Computed values

Formula; Symmetry; System; measured; Theory; Result
rhombohedral V₃Fe₅; R32; -; -; PBEsol+DMFT; "largest local d moment surviving at long times in the paramagnet 0.835 Bohr magnetons; largest equal-time local magnetic moment of any d shell 1.990 Bohr magnetons; ratio of the quasiparticle effective mass to the band mass 2.063"
wurtzite InAs; P6₃mc; biaxially strained by -3% in the (0001) plane; InAs (wurtzite, P63mc): band gap = 0.48 eV (nanostructure, 10 K, polarized photocurrent spectroscopy); hybrid DFT (HSE06); calculated bandgap 0.49 eV